Simulation summary

When Dion–Jacobson RbLaTa2O7 (+3% biaxial strain in the (110) plane) is calculated with r2SCAN, the unit-cell edge length a is 3.908 angstrom, the unit-cell parameter c is 11.58 angstrom, the mass per unit volume is 6.562 g cm⁻³, the average nearest-neighbour interatomic distance is 2.124 angstrom, the minimum distance from Ta to its nearest neighbors is 1.794 angstrom and the maximum first-shell bond length around tantalum is 2.001 angstrom. Experiment gives unstrained RbLaTa2O7 (tetragonal layered perovskite, P4/mmm) a = 3.881, c = 11.121 Å (powder, X-ray diffraction).

When Ag2GaAlO4 (space group C2/m) is calculated with PBEsol, the unit-cell edge length a is 11.84 angstrom, the b lattice parameter is 2.885 angstrom, the unit-cell parameter c is 5.085 angstrom, the mass per unit volume is 7.201 g cm⁻³, the average nearest-neighbour interatomic distance is 2.065 angstrom and the β (conventional cell) is 91.42 °.

We ran PBE+U on Ag2NiAlF7 (space group Imma, #74) and found that its unit-cell edge length a is 7.302 angstrom, its b lattice parameter is 10.19 angstrom and its unit-cell parameter c is 7.741 angstrom. Experiment gives Ag2NiAlF7 (Imma) a = 7.21, b = 10.139, c = 7.564 Å (powder, on the paper's own axes).

We ran PBE on K2NiF4-type Sr2SnO4 (space group I4/mmm, #139) (+1.5% biaxial strain in the (001) plane) and found that its unit-cell edge length a is 4.181 angstrom, its unit-cell parameter c is 12.54 angstrom, its mass per unit volume is 5.423 g cm⁻³, its average nearest-neighbour interatomic distance is 2.165 angstrom, its minimum distance from O to its nearest neighbors is 2.068 angstrom and its maximum first-shell bond length around oxygen is 2.091 angstrom. In experiments on unstrained Sr2SnO4 (K2MgF4 type, I4/mmm), a = 4.037, c = 12.53 Å.